Calculated properties

| Formula | Symmetry | Case | Theory | Remark | Result | measured |
|---|---|---|---|---|---|---|
| ceria (CeO2) | Fm-3m | neutral Ce vacancy, 24-atom cell, Ce-rich | SevenNet-l3i5 (machine-learned potential) | - | formation energy 16.63 eV | - |
| rhombohedral CdHgSeTe(11$\bar{2}$0) | R3m, No. 160 | 6.7 Å thick layer | RPBE | - | calculated VBM–CBM gap 1.30 eV | - |
| SnSb2Te4 | R-3m | - | DFT-LDA | - | formation energy per atom -0.17 eV atom⁻¹ | formation enthalpy -140.4 kJ/mol, or -0.2079 eV/atom (298 K, EMF) |
| rhombohedral NbSiC$_2$(11$\bar{2}$0) | R3m, No. 160 | 4.8 Å thick layer | DFT (PBEsol) | - | surface energy 1.99 J m⁻² | - |
| Bi$_3$SbS$_6$ | - | freestanding sheet | DFT (PBEsol) | doubtful | CBM depth below vacuum 5.35 eV | - |
| calcite calcium carbonate | R$\bar{3}$c, No. 167 | - | DFT (PBEsol) | - | cell parameter a 5.000 Å; unit-cell parameter c 16.89 Å | a = 4.99, c = 17.002 Å (trigonal) |
| Cu2InAlO4 | P-3m1 | - | r2SCAN+D3(BJ)-ATM | doubtful: it includes the strain energy of another functional's geometry | formation energy per atom -1.71 eV atom⁻¹ | - |
| hexagonal Re$_3$As$_2$S$_3$ | P$\bar{6}$2m, No. 189 | neutral As-on-Re antisite defect, supercell of 24 atoms | DFT (PBEsol) | - | mean radial displacement of the defect's first coordination shell (positive outward) 0.092 Å; largest displacement magnitude among host-lattice atoms 0.190 Å | - |
| SnSi2 | P3m1 | neutral Sn vacancy (site 2 of 2), 24-atom cell | optB88-vdW | - | cell spin magnetic moment 0.010 μB; largest local magnetic moment (spin contribution) 0.002 μB | - |
| orthorhombic Hf$_2$TiN$_3$(001) | Immm, No. 71 | 18.7 Å thick layer | vdW-DF2 | doubtful: it includes the strain energy of another functional's geometry | surface energy 2.40 J m⁻² | - |
| PdZnAl | - | (110) film, about 8 Å thick | DFT (PBEsol) | - | N(E) within ~0.2 eV of E$_F$ 0.391 states/eV per atom | - |
| monoclinic LaScNb$_2$O$_8$ | Cm, No. 8 | - | SevenNet-l3i5 (machine-learned potential) | - | VRH shear modulus G 43.81 GPa; VRH-averaged elastic modulus E 111.0 GPa; maximum phonon frequency at Γ (simulation cell) 883.5 cm⁻¹; isotropic Poisson ratio (VRH) 0.267; speed of sound (longitudinal, polycrystalline) 5.316 km s⁻¹; polycrystalline transverse sound velocity 2.997 km s⁻¹ | - |
| monoclinic zirconium trialuminide (ZrAl$_3$) | C2/m, No. 12 | Hf at the Zr position, 1 of 8 replaced | DFT (PBEsol) | - | substitutional energy 0.37 eV | - |
| monoclinic KCrP$_2$S$_7$ | C2, No. 5 | neutral missing S atom (site 4 of 4), supercell of 33 atoms | DFT (PBE) | - | cell spin magnetic moment 9 μB; largest local magnetic moment (spin contribution) 2.626 μB | - |
| rock-salt cesium bromide(001) | Fm$\bar{3}$m, No. 225 | 10.8 Å thick layer | DFT-LDA | - | surface energy 0.15 J m⁻² | - |
| zinc-blende aluminum phosphide(110) | - | 3.9 Å thick layer | DFT (PBEsol) | - | calculated VBM–CBM gap 2.21 eV | bulk AlP (zincblende, F-43m): band gap 2.45 eV (298 K, indirect) |
| trigonal PtNiAl$_3$(11$\bar{2}$0) | P3m1, No. 156 | 6.2 Å thick layer | r2SCAN+rVV10 | - | vacuum work function 4.78 eV | - |
| orthorhombic TiTaAl$_4$(010) | Amm2, No. 38 | 7.7 Å thick layer | DFT-LDA | - | N(E) within ~0.2 eV of E$_F$ 0.502 states/eV per atom | - |
| potassium lutetium tetrafluoride | R-3m | - | PET-MAD-S 1.6 (machine-learned potential) | without LO-TO splitting | highest optical phonon frequency at Γ 464 cm⁻¹ | - |
| sinoite (disilicon dinitride oxide) | - | Ge at the Si position, 1 of 12 replaced | DFT (r2SCAN) | doubtful | substitutional energy 3.03 eV | - |
| Al3In | R-3m | Sn substituting for In, under -1.5% of biaxial strain in the (111) plane, 1 in 9 | DFT (PBE) | - | cell parameter a 5.923 Å; unit-cell parameter c 7.602 Å; ⟨d$_{NN}$⟩ (dopant site, 12-fold coordination) 3.022 Å; volume change per atom 0.117 % | - |
| trigonal Si$_3$CGe$_2$ | P3m1, No. 156 | - | DFT-LDA | - | cell parameter a 3.614 Å; unit-cell parameter c 9.044 Å; crystal density 3.921 g cm⁻³; avg. NN distance r$_{NN}$ 2.136 Å; shortest nearest-neighbor distance 1.891 Å | - |
| C49 titanium disilicide(001) | Cmcm, No. 63 | 9.0 Å thick layer | DFT (PBEsol) | - | N(E) within ~0.2 eV of E$_F$ 0.367 states/eV per atom | - |
| NaLiTaNbO6 | R3 | - | MACE-MPA-0 (machine-learned potential) | - | V/N 11.8 Å³ per atom | - |
| cubic ZrTa$_3$C$_4$ | Pm$\bar{3}$m, No. 221 | - | DFT (PBE) | - | N(E) within ~0.4 eV of E$_F$ 0.305 states/eV per atom; maximum phonon frequency at Γ (simulation cell) 646.9 cm⁻¹; mixing enthalpy with respect to Fm$\bar{3}$m TaC and Fm$\bar{3}$m ZrC -7.342 meV per atom | - |
| CaBr2 | - | (001) film, about 11 Å thick, with Sr for the outermost Ca | hybrid DFT (HSE06) | - | ionisation energy 6.76 eV | - |
| Mg2PBr | R3m | (11-20) surface, 4.2 Å film | DFT (PBE) | - | CBM depth below vacuum 3.50 eV | - |
| cubic MnZn(110) | Pm$\bar{3}$m, No. 221 | 17.0 Å thick layer | DFT (PBE) | not the ground state | N(E) within ~0.2 eV of E$_F$ 0.671 states/eV per atom; largest local magnetic moment (spin contribution) 3.405 μB | - |
| monoclinic Pt$_2$Al$_9$ | P2$_1$/c, No. 14 | - | DFT (PBEsol) | - | shortest nearest-neighbor distance 2.512 Å | - |
| rhombohedral copper chromium disulfide (CuCrS$_2$) | R3m, No. 160 | - | DFT (PBEsol) | - | largest local magnetic moment (spin contribution) 2.815 μB | ordered moment 2.37 μB (for Cr, by neutron diffraction) |
| CoMn | Pm-3m | (110) surface, 6.0 Å film | DFT (PBEsol) | - | magnetization M 1.96 μ_B/atom | - |
| orthorhombic Rb$_2$CaSnCl$_5$Br | Amm2, No. 38 | - | SCAN | - | harmonic average of the effective mass of holes over crystal directions 0.447 m_0 | - |